| formula | space group | system | functional | remark | result | experiment |
|---|---|---|---|---|---|---|
| Co3NiFe4 | Im-3m | - | BLYP | - | calculated band gap 0.00 eV | - |
| Cd2AsCl | P3m1 | - | PW91 | - | lowest q = 0 optical phonon frequency ν_opt (minus sign if imaginary) 30.35 cm^-1 | - |
| TaWS4 | - | two-dimensional crystal, -1.5% uniaxial strain in its plane, at right angles to a shortest lattice vector | GGA-PBEsol | - | lowest q = 0 optical phonon frequency ν_opt (minus sign if imaginary) 112.4 cm^-1 | - |
| CsCl-type VRu | - | +1% biaxial strain in the (001) plane | r²SCAN | - | calculated band gap 0.00 eV | unstrained VRu (CsCl type, Pm-3m): band gap 0 eV (a metal, no gap) |
| ScBiAlInO6 | R3 | - | GGA-PBE | - | theoretical density 5.943 g/cm^3; average nearest-neighbor distance ⟨d_NN⟩ 2.049 Å; cell length a 5.512 Å; unit cell dimension c 15.66 Å; mean distance d_avg of the 6 nearest atoms from the Bi site 2.378 Å | - |
| elemental sulfur | P3221 | - | GGA-PBE | doubtful | cell length a 5.031 Å | - |
| CuIn2 | Cmmm | - | rev-vdW-DF2 | - | density of states within about 0.2 eV of the Fermi energy 0.346 states/eV per atom | - |
| BaPbZr2O6 | P4/mmm | +1.5% uniaxial strain along [110] | GGA-PBEsol | - | effective mass of electrons 0.46 mₑ | - |
| YSc2InN4 | I-4m2 | +1.5% biaxial strain in the (001) plane | GGA-PBEsol | doubtful | static ε_r 147.7 | - |
| PrBiS2Cl2 | P4mm | - | PBE+D3(BJ) | - | ΔE_f -1.46 eV atom⁻¹ | - |
| TiNiSi2 | P4/mmm | +2.4% uniaxial strain along [001], other dimensions held | GGA-PBEsol | - | density of states within about 0.2 eV of the Fermi energy 0.502 states/eV per atom; average Fermi velocity 4.140 10⁵ m/s; strain energy per atom 5.464 meV per atom; uniaxial stress (+ tensile, − compressive) 6.397 GPa | - |
| MgZrTa2O8 | Cm | +3% biaxial strain in the (001) plane, other dimensions held | GGA-PBE | - | average nearest-neighbor distance ⟨d_NN⟩ 1.966 Å; distance from magnesium to the closest atom in its first coordination shell 2.082 Å; longest Mg bond length in the first coordination shell 2.224 Å | - |
| Si5GeSb8 | Pm | +3% uniaxial strain along [100], other dimensions held | GGA-PBEsol | - | average nearest-neighbor distance ⟨d_NN⟩ 2.636 Å; distance from antimony to the closest atom in its first coordination shell 2.603 Å; longest Sb bond length in the first coordination shell 2.742 Å | - |
| InGaSb2 | P3m1 | -3% biaxial strain in the (0001) plane | GGA-PBE | - | cell length a 4.397 Å; unit cell dimension c 7.582 Å; theoretical density 5.600 g/cm^3; average nearest-neighbor distance ⟨d_NN⟩ 2.713 Å; distance from antimony to the closest atom in its first coordination shell 2.689 Å; longest Sb bond length in the first coordination shell 2.861 Å | - |
| SrBi2TiO6 | R32 | - | DFT-LDA | - | directional harmonic mean hole mass ⟨1/m_h*⟩⁻¹ 0.562 mₑ | - |
| Ti2O3 | R-3m | - | GGA-PBE | - | calculated direct gap E_g,dir 0.605 eV | - |
| CuLi2Sb | Fm-3m | - | r²SCAN | - | density of states within about 0.2 eV of the Fermi energy 0.303 states/eV per atom; average Fermi velocity 6.185 10⁵ m/s | - |
| Sn7Si3 | Imm2 | +2% biaxial strain in the (001) plane, other dimensions held | r2SCAN+SOC | - | calculated band gap 0.00 eV | - |
| MgBi2SnO6 | R3 | - | AM05 | doubtful | directional harmonic mean hole mass ⟨1/m_h*⟩⁻¹ 2.411 mₑ | - |
| BiVTe4 | P2/m | -3.6% biaxial strain in the (001) plane | PET-OMat-S (machine-learned potential) | doubtful: it relaxed to a cell whose proportions differ from the given one's by over 8% | average volume per atom 29.6 Å³/atom | - |
| GaAl4 | I4/mmm | - | vdW-DF-cx | doubtful: it includes the strain energy of another functional's geometry | ΔE_f 0.00 eV atom⁻¹ | - |
| W3MoS8 | P-6m2 | +1.2% shear strain between [0001] and [11-20] | vdW-DF-cx | - | calculated band gap 0.84 eV | Mo0.25W0.75S2 (alloy, P63/mmc): band gap 2.27 eV (1 layer, 300 K, scanning tunnelling spectroscopy) |
| InGa3AlSb5 | Imm2 | - | PBE+D4 | - | average volume per atom 30.3 Å³/atom | - |
| Ca4SnBi | P4mm | - | GGA-PBE | without LO-TO splitting | ω_max(Γ) 205 cm^-1 | - |
| tetragonal strontium magnesium tungstate | - | -1% biaxial strain in the (001) plane | GGA-PBE | - | average volume per atom 12.6 Å³/atom | - |
| InGaP2 | P3m1 | -3% biaxial strain in the (0001) plane | MACE-MPA-0+D3(BJ) (machine-learned potential) | - | strain energy per atom 20.49 meV per atom; mean in-plane stress σ_∥ (positive = tensile) -4.901 GPa | - |
| YScInN3 | P3m1 | - | PET-OMat-S (machine-learned potential) | without LO-TO splitting | ω_max(Γ) 574 cm^-1 | - |
| CuAl3 | C2/m | - | DFT-LDA | - | density of states within about 0.2 eV of the Fermi energy 0.345 states/eV per atom | - |
| hafnium(III) nitride | P63/mmc | +1.2% uniaxial strain along [0001] | revPBE | - | average volume per atom 12.0 Å³/atom | unstrained HfN (Fm-3m): volume 11.53 Å³/atom (diffraction) |
| Mg3ZnTe4 | P-43m | - | PET-OMat-S (machine-learned potential) | - | average volume per atom 33.3 Å³/atom | - |
| CaPbTi2O6 | P4/mmm | at 2 GPa | GGA-PBEsol | - | dilatation ΔV/V -1.018 % | - |
| 2H-SiGe | - | +3% biaxial strain in the (0001) plane | DFT-LDA | - | strain energy per atom 22.82 meV per atom; mean in-plane stress σ_∥ (positive = tensile) 5.459 GPa | - |